DFT results

We ran PBEsol+U+D3(BJ) on CuAgSbO3 (space group Pc) and found that its average electron effective mass is 1.45 m₀.
Experiment gives In0.5Ga0.5P (alloy, F-43m) an electron mass of 0.092 m_e (film, optically detected cyclotron resonance). When ordered In0.5Ga0.5P (space group P3m1) (-0.75% isotropic strain within the (0001) plane) is calculated with vdW-DF-cx, the average electron effective mass is 0.09 m₀.
We ran DFT-r2SCAN on ordered Mg0.5Zn0.5MoN2 (space group P-3m1) (uniaxial [0001] strain of -3.6%) and found that its average electron effective mass is 0.51 m₀.
We ran LAK on Sr4PbTe5 (space group I4/mmm) and found that its average electron effective mass is 0.20 m₀.
When NaBa4Ta3O12 (space group Im-3m) (applied [110]–[001] shear of +3%) is calculated with DFT-PBEsol (remark: doubtful: the result may have an error that comes from the set-up or the analysis), the average electron effective mass is 0.77 m₀.
Experimentally, unstrained ZnS (phase not stated) has an electron mass of 0.28 m_e (at Γ). We ran DFT-r2SCAN on 4H-zinc(II) sulfide (space group P6_3mc) (applied [0001]–[1-100] shear of +3.6%) and found that its average electron effective mass is 0.20 m₀.
When ordered MgHf0.5Zr0.5N2 (space group P2/m) (-2% isotropic strain within the (001) plane) is calculated with MGGAC, the average electron effective mass is 0.37 m₀.
When Al5GaP5As (space group Pmm2) (+2.25% shear strain between [001] and [010]) is calculated with DFT-r2SCAN, the average electron effective mass is 0.32 m₀.
When MgCu2SiSSe3 (space group Cm) (+1.6% isotropic strain within the (001) plane) is calculated with WC, the average electron effective mass is 0.15 m₀.
When Mg3Zn3Se4Te2 (space group P3m1) is calculated with TM, the average electron effective mass is 0.18 m₀.
We ran rVV10 on C18H8N4O2 (space group C2/m) (under 0.5 GPa) (remark: doubtful) and found that its average electron effective mass is 1.29 m₀.
We ran rVV10 on C3H12AlN (space group R3m) (using the C3H12GaN cell parameters) and found that its average electron effective mass is 1.71 m₀.